| Crystal | Symmetry | System | Method | Remark | Result | experimental value |
|---|---|---|---|---|---|---|
| Mn2HgSn2 | Cmce | - | PBE | - | largest single-site spin moment (m_max) 3.310 μB | - |
| Li2NbAsO6 | R3 | - | MACE-MPA-0 (machine-learned potential) | - | atomic volume 11 Å³ per atom | - |
| Be12Co | I4/mmm | - | PET-OMat-S (machine-learned potential) | - | K_0 122 GPa | - |
| SnCd2Se2Te | P3m1 | - | PBEsol | - | DOS near E_F (about ±0.2 eV) 0.147 states/eV per atom | - |
| MnP-type nickel monosilicide | - | - | PBEsol | - | atomic volume 12 Å³ per atom | volume 12.10 Å³/atom (diffraction) |
| YScAl2N4 | P4/mmm | - | LDA | - | direction-averaged hole mass m_h (harmonic mean) 0.259 m_0 | - |
| MgCuAl4O8 | F-43m | - | MACE-MPA-0 (machine-learned potential) | - | E_form -2.8 eV/atom | - |
| AlGaN2 | P4/mmm | +1% uniaxial strain along [110] | r2SCAN | without LO-TO splitting | ω_max(Γ) 678 cm-1 | - |
| Mn2SeO6 | P4_2/mnm | - | r2SCAN | - | computed gap between occupied and unoccupied bands at the sampled k-points (may overestimate the band gap, reported as 0 below 0.1 eV) 0.11 eV | - |
| AgCuPdSn | R3m | - | PET-OMat-S (machine-learned potential) | - | atomic volume 17 Å³ per atom | - |
| SnPSe3 | P2_1/c | - | GLLB-SC | - | computed minimum direct band gap 2.396 eV | band gap 1.73 eV (single crystal) |
| ZnLiAl | P4mm | - | PBEsol | - | DOS near E_F (about ±0.2 eV) 0.355 states/eV per atom; average band velocity magnitude at E_F 9.133 10⁵ m/s | - |
| NaYIr5Cu5 | Cmm2 | on the lattice of NaYIr5Au5 | r2SCAN | - | DOS near E_F (about ±0.4 eV) 0.708 states/eV per atom | - |
| Be2PI | P3m1 | - | PBE+D3(BJ) | - | E_form -0.2 eV/atom | - |
| K2TaNbO6 | R3m | -1.5% biaxial strain in the (11-20) plane | r2SCAN | - | total energy per atom referenced to zero strain 6.058 meV/atom; mean biaxial stress (tension positive) -5.228 GPa | - |
| InGa2N3 | Cm | -2% biaxial strain in the (100) plane | PBE | - | atomic volume 13 Å³ per atom | - |
| WGeSi | I4mm | -1.2% uniaxial strain along [110] | PBE | - | DOS near E_F (about ±0.2 eV) 0.187 states/eV per atom; average band velocity magnitude at E_F 4.729 10⁵ m/s; total energy per atom referenced to zero strain 2.751 meV/atom; uniaxial stress (tension positive) -4.996 GPa | - |
| WMoS2Se2 | P-6m2 | +3% biaxial strain in the (0001) plane, other dimensions held | PET-OMAD-S+D3(BJ) (machine-learned potential) | - | wavenumber of the lowest-lying optical phonon at the Brillouin zone centre (negative if imaginary) 31.02 cm-1 | - |
| manganese(II) chloride (MnCl2) | C2/m | on the lattice of MnBr2 | r2SCAN+rVV10 | - | largest single-site spin moment (m_max) 4.546 μB | - |
| SnGe | C2/m | - | LDA | - | atomic volume 23 Å³ per atom | - |
| CuZnAlSb2 | Pmmm | - | PBE | - | density of states at the Fermi energy 0.438 states/eV per atom | - |
| lithium tetrafluoroantimonate (LiSbF4) | R-3m | - | PBE | without LO-TO splitting | ω_max(Γ) 438 cm-1 | - |
| Li5Fe2Ni3O10 | P-1 | - | r2SCAN | - | net magnetization 0.7 μB/atom | - |
| Sn2TeS2Se | - | two-dimensional structure | PBE | doubtful | WF 5.3 eV | - |
| TiNbRu2 | Fm-3m | - | PBEsol | doubtful | DOS near E_F (about ±0.2 eV) 0.876 states/eV per atom | - |
| Cd3ZnTe4 | Cm | - | GLLB-SC | - | computed minimum direct band gap 1.360 eV | - |
| WC-type vanadium nitride | - | - | PBEsol | - | density of states at the Fermi energy 0.139 states/eV per atom | - |
| RbYOTe | Pmm2 | -2.25% biaxial strain in the (001) plane, other dimensions held | PET-OMat-S+D3(BJ) (machine-learned potential) | - | total energy per atom referenced to zero strain 8.675 meV/atom; mean biaxial stress (tension positive) -1.950 GPa | - |
| β-SnSe | Cmcm | -1% uniaxial strain along [100] | HSE06@PBE | doubtful: the k-points may have missed a band edge, or a crossing of bands | computed bandgap 0.6 eV | unstrained SnSe (orthorhombic distorted rock salt): band gap 0.9 eV (300 K, indirect) |
| K2LiMnF6 | Fm-3m | - | LAK | - | net magnetization 0.4 μB/atom | - |
| Mg3Zn5O8 | P3m1 | +2% biaxial strain in the (11-20) plane | PBE+D3(BJ) | - | m_e* 0.26 m_0 | - |
| ScTaO2S2 | R-3m | - | r2SCAN | doubtful: the gap is so narrow that the bands may be inverted | direction-averaged hole mass m_h (harmonic mean) 0.354 m_0 | - |